Calculated properties

MgCdW2O8 (space group P2), +3.6% uniaxial strain along [001] | GGA-PBE | CBM effective mass: 2.23 m_e
MgCd₃Cu₂O₆ (space group P3m1), biaxially strained by +0.8% in the (0001) plane | r²SCAN | electronic density of states near the Fermi level (within about 0.4 eV): 0.267 states/eV per atom | E(ε) − E(0): 0.530 meV per atom | average in-plane stress (σxx + σyy)/2 (tensile > 0): 0.949 GPa
NbWS₄, free-standing 2D crystal, ε_biax = +1.2% in plane | MS2 | electronic density of states near the Fermi level (within about 0.2 eV): 0.402 states/eV per atom
SnC₂SiO₈ (space group Immm) | GGA-PBEsol | heat of formation: -1.04 eV per atom
HfZr₄O₁₀ (space group R3̄m), at 5 GPa | GGA-PBEsol | volume: 10.6 Å³ per atom
face-centered cubic platinum | DFT-LDA | electronic density of states near the Fermi level (within about 0.2 eV): 1.729 states/eV per atom | avg. Fermi velocity vF: 4.473 10⁵ m/s | shear modulus (VRH average): 68.91 GPa | VRH Young's modulus: 192.3 GPa | elastic constant C11: 380.3 GPa | elastic constant C12: 271.0 GPa [measured: shear modulus = 61 GPa (fcc), Young's modulus = 172 GPa (293 K), C11 = 346.7 GPa (fcc, 298 K), C12 = 251 GPa (fcc)]
beta-tridymite SiO2 (space group P63/mmc), -2.4% uniaxial strain along [11-20] | PBE0@PBE | calculated smallest valence-to-conduction band gap at the same k-point: 7.901 eV [measured: unstrained SiO2 (P42/mnm): optical gap = 8.75 eV (single crystal, 290 K, optical absorption threshold)]
AgLi₃Se₂ (space group Cmme) | PET-OMat-S (machine-learned potential) | volume: 26.6 Å³ per atom
SnGeSeTe (space group P4/mmm) | PET-OMAD-S (machine-learned potential) | heat of formation: -0.19 eV per atom
W2MoN3 (space group P-6m2), -1% biaxial strain in the (0001) plane | GGA-PBEsol (remark: without LO-TO splitting) | ω_max(Γ): 518 1/cm
NbMoS₃Se (space group P3m1) | GFN1-xTB (tight binding) (remark: doubtful: it relaxed to a cell whose proportions differ from the given one's by over 8%) | volume: 17.4 Å³ per atom
GeSi3 (space group P3m1), +2% biaxial strain in the (10-10) plane | DFT-LDA | volume: 20.9 Å³ per atom
MoSeTe, free-standing 2D crystal | GGA-PBE | calculated smallest valence-to-conduction band gap at the same k-point: 1.269 eV
Mn₄InAlB₄ (space group Cmmm), collinear AFM, moments changing sign from one (001) plane to the next | GGA-PBEsol | net magnetic moment μ: 0.00 μB/atom
MnCo₃PbGe₃ (space group R3) | MACE-MPA-0 (machine-learned potential) | elastic constant C44: 35.81 GPa | νH: 0.338 | longitudinal sound velocity vl (polycrystalline): 3.991 km s⁻¹ | polycrystalline shear wave velocity: 1.976 km s⁻¹ | Debye temperature from elastic wave velocities: 270.9 K
GeZrN₂ (space group R3̄m) | r2SCAN+rVV10 | shear modulus (VRH average): 101.9 GPa | VRH Young's modulus: 254.2 GPa | elastic constant C11: 323.9 GPa | elastic constant C12: 84.65 GPa | elastic constant C13: 86.79 GPa | elastic constant C33: 344.8 GPa
InGaAl₄As₆ (space group C222), biaxially strained by +2.4% in the (001) plane | r2SCAN+D4 | reciprocal of the direction-averaged inverse hole effective mass: 0.210 m_e | E(ε) − E(0): 9.144 meV per atom | average in-plane stress (σxx + σyy)/2 (tensile > 0): 2.537 GPa
YGa2N3 (space group P-3m1) | r2SCAN+rVV10 | CBM effective mass: 0.31 m_e
half-Heusler TiCoAs (space group F-43m) | GGA-PBE | CBM effective mass: 2.88 m_e
SrYGaO₄ (space group I4mm), at 8 GPa | GGA-PBE | calculated band gap: 3.79 eV
Hf₂Zr₂N₃ (space group R3m) | PET-OMat-S (machine-learned potential) | bulk modulus K: 194 GPa
FeNi₂ (space group I4/mmm) | MS2 | electronic density of states near the Fermi level (within about 0.2 eV): 0.586 states/eV per atom | avg. Fermi velocity vF: 4.871 10⁵ m/s | spin polarisation near the Fermi level: -49.07 % | largest on-site spin moment: 2.743 μ_B
galaxite (manganese aluminate), biaxially strained by -2.4% in the (001) plane | rigid-ion Morse (force field) | E(ε) − E(0): 5.993 meV per atom | average in-plane stress (σxx + σyy)/2 (tensile > 0): -4.282 GPa
HfCoNiSi₂ (space group I4̄m2) | GGA-PBEsol | volume: 13.1 Å³ per atom